First-principles data

α-GeSe [Pnma], temperature: 300; Boltzmann equation in PET-OMAD, on a structure that the potential relaxed and DFT didn't; share of the lattice thermal conductivity that is tunnelling between modes at 300 K by the Boltzmann equation in a learned potential: 6.00 %; share of the heat-carrying phonons' scattering that is by four-phonon collisions at 300 K by the Boltzmann equation in a learned potential: 15.0 %; free path beyond which half of the heat is carried at 300 K by the Boltzmann equation in a learned potential: 9.5 nm; lattice thermal conductivity along a at 300 K by the Boltzmann equation in a learned potential: 0.86 W/(m K); lattice thermal conductivity along b at 300 K by the Boltzmann equation in a learned potential: 3.99 W/(m K); lattice thermal conductivity along c at 300 K by the Boltzmann equation in a learned potential: 1.94 W/(m K) [lab value: thermal conductivity 1.8 W/(m K) (polycrystal, 300 K), thermal conductivity 2.5 W/(m K) (300 K)]
La₂GaN₃ [C2/c, No. 15]; DD-r2SCANH with spin-orbit coupling; excess of the least direct gap over the band gap by DD-r2SCANH: 0.12 eV
Cs4Rb2O [P21/m], (10-1) surface; DFT-r2SCAN; work function: 1.93 eV
Ba5Al5Pb [P-6m2]; DFT-r2SCAN; spin polarisation of the current, negative for the minority spin: 0.00 %; lowest plasma frequency of any direction: 2.07 eV; highest plasma frequency of any direction: 2.36 eV; resistivity times mean free path: 51.4 10⁻¹⁶ Ω m²; resistivity times mean free path, along the best axis: 48.4 10⁻¹⁶ Ω m²; resistivity times mean free path, along the worst axis: 58.7 10⁻¹⁶ Ω m²
LiNiSnO₄ [Imma, No. 74]; r2SCAN+U; bulk modulus: 115 GPa
natisite-type Li₂TiSiO₅; r2SCAN+U; formation energy: -2.98 eV per atom
scheelite ZrGeO₄; AMSET without the carriers' screening of phonons (r2SCAN's bands fitted to HSE06's, with spin-orbit coupling); mobility of electrons at 900 K by AMSET: 2 cm²/(V s); peak power factor with electrons at 900 K by AMSET: 6.4 μW/(cm K²); Seebeck coefficient with 10¹⁹ electrons per cm³ at 900 K by AMSET: -537 μV/K; peak figure of merit with electrons at 900 K for an assumed lattice: 0.51; mobility of electrons at 900 K by AMSET along the second-best axis: 3 cm²/(V s); rate at which polar phonons scatter electrons in the pure crystal at 900 K: 461.9 per ps
V₄AlGeC₂ [P6̄m2, No. 187]; DFT-r2SCAN; calculated band gap: 0.00 eV
orthorhombic Cu₈SiS₆; DD-RSH-CAM with spin-orbit coupling; calculated excess of the least direct gap over the band gap by DD-RSH-CAM: 0.00 eV
K₂SrCdP₂ [Pmc2₁, No. 26]; DFT-r2SCAN; volume: 27.0 Å³ per atom
Ca₃PbSe₄ [Pm3̄m, No. 221]; strained cells' levels (r2SCAN, without spin-orbit coupling); electrons' deformation potential: 3.1 eV
pseudowollastonite-type SrGeO₃; r2SCANh, of the electrons alone, at long wavelengths; birefringence: 0.069; refractive index: 1.671
HfMn3 [P3m1], (10-12) surface; DFT-r2SCAN; surface energy: 2.07 J/m²
AgMg₂GaTe₄ [Pmn2₁, No. 31], (210) slab; r2SCAN+rVV10; surface energy: 0.40 J/m²
LaAg₄Ga₂ [Cmmm, No. 65]; DFT-PBEsol; formation energy: -0.31 eV per atom
ZnIn2SnP4 [I-42m]; AMSET without the carriers' screening of phonons (r2SCAN's bands fitted to HSE06's, with spin-orbit coupling); mobility of holes at 300 K by AMSET: 202 cm²/(V s); peak power factor with holes at 300 K by AMSET: 22.2 μW/(cm K²); Seebeck coefficient with 10¹⁹ holes per cm³ at 300 K by AMSET: 288 μV/K; peak figure of merit with holes at 300 K for an assumed lattice: 0.38; mobility of holes at 300 K by AMSET along the second-best axis: 209 cm²/(V s); rate at which polar phonons scatter holes in the pure crystal at 300 K: 15.3 per ps